How well do first-principles methods describe Tb4Si2O7S3 (I41/amd)?

Volume: calculated: r²SCAN 14.62 Å³/atom | experiment: 14.74 Å³/atom (diffraction)